yttrium orthoniobate (#4) (under an applied pressure of 3 GPa) was studied in PBEsol, where its mean atomic volume equals 11.5 A^3/atom. As measured, YNbO4 (C2/c) at ambient pressure has a volume of 12.36 Å³/atom (diffraction). Within PBEsol, NbTi3O8 (C2/m) (+2.4% biaxial strain in the (001) plane) is found to have a ΔE vs. the undeformed cell of 11.61 meV atom⁻¹ and a ⟨σ∥⟩ (tension positive) of 7.265 GPa. strontium hafnium oxide (#38) was studied in PBE, where its calculated energy gap equals 3.95 eV. Experiment gives SrHfO3 (cubic perovskite, Pm-3m) a band gap of 6.1 eV. Within PBE0@PBE, ordered Ga₁.₅Al₀.₅O₃ (#146) is found to have a calculated Eg (direct) of 5.542 eV. Experimentally, Ga1.5Al0.5O3 (alloy, monoclinic beta, C2/m) has a band gap of 5.15 eV (film, XPS energy loss onset). ordered Ge₀.₁₂₅Si₀.₈₇₅ (#160) was studied in Tersoff (force field), where its mean atomic volume equals 20.3 A^3/atom. Within PBE, TiN (P63/mmc) (on the lattice of ZrN) is found to have an average DOS within approximately ±0.2 eV of the Fermi level of 0.509 states/eV per atom, an elastic constant C11 of 136.8 GPa, an elastic constant C12 of 132.2 GPa, an elastic constant C13 of -31.81 GPa, an elastic constant C33 of 332.1 GPa and an elastic constant C44 of -3.91 GPa. Within PBEsol, Nd2CuS4 (I4/mmm) is found to have a net magnetization of 0.85 μB per atom. Within MS2, InGaAsSb (P3m1) is found to have an average DOS within approximately ±0.2 eV of the Fermi level of 0.092 states/eV per atom. Within PET-OMat-S (machine-learned potential), TiSiC₂ (#160) is found to have an elastic constant C44 of 32.03 GPa, a Hill-averaged Poisson ratio of 0.325, a polycrystalline P-wave velocity of 8.698 km s⁻¹, a polycrystalline shear wave velocity of 4.431 km s⁻¹ and a Debye temperature (elastic) of 647.0 K. titanium(IV) oxide (#154) (under uniaxial strain of +1.6% in the [11̄00] direction, other dimensions fixed) was studied in r²SCAN, where its ΔE vs. the undeformed cell equals 1.284 meV atom⁻¹ and its uniaxial normal stress (compression negative) equals 1.667 GPa. Within PBEsol, PbGe₃Se₄ (#8) (+1% equibiaxial strain in (010)) is found to have a maximum first-shell Se–neighbour separation r_max of 3.199 Å and a perpendicular strain ε⊥ along the (010) normal of -0.548 %. Zr₂PbBaO₆ (#38) was studied in SCAN, where its reciprocal of the direction-averaged inverse hole effective mass equals 1.442 m0.